Hg2Zn3Se2Te3 (R3m, no. 160) was studied in PET-OMAD-S (machine-learned potential), where its incompressibility equals 49 GPa. CoRh3Te4Br4 (R3m, no. 160) was studied in rVV10, where its incompressibility equals 36 GPa. Within DFT (PBEsol), Mg2LaInSi (I4mm, no. 107) is found to have an incompressibility of 60 GPa. Within PET-OMat-S (machine-learned potential), C40 tantalum disilicide (P6422, no. 181) is found to have an incompressibility of 180 GPa. When it is measured, the bulk modulus is 192.5 GPa (295 K, resonant ultrasound spectroscopy). SnGeSSe (P21/m, no. 11) was studied in DFT-LDA, where its incompressibility equals 40 GPa. Within DFT (PBEsol), Sr4RuGaO8 (Cmmm, no. 65) (remark: not the ground state) is found to have an incompressibility of 128 GPa. BiAlB2O6 (C2, no. 5) was studied in DFT (PBEsol), where its incompressibility equals 30 GPa. Within PET-OMat-S (machine-learned potential), TiIr2In (I4/mmm, no. 139) is found to have an incompressibility of 206 GPa. HfSi4Ge2C7 (Cm, no. 8) was studied in PET-OMAD-S (machine-learned potential), where its incompressibility equals 188 GPa. Within DFT (PBEsol), MnAu2Ag6 (C2/m, no. 12) is found to have an incompressibility of 129 GPa. Within DFT (PBEsol), CaLa3Pt2Si2 (Pm, no. 6) is found to have an incompressibility of 74 GPa. Mg2RhAl3 (R-3m) was studied in DFT (PBEsol), where its incompressibility equals 97 GPa.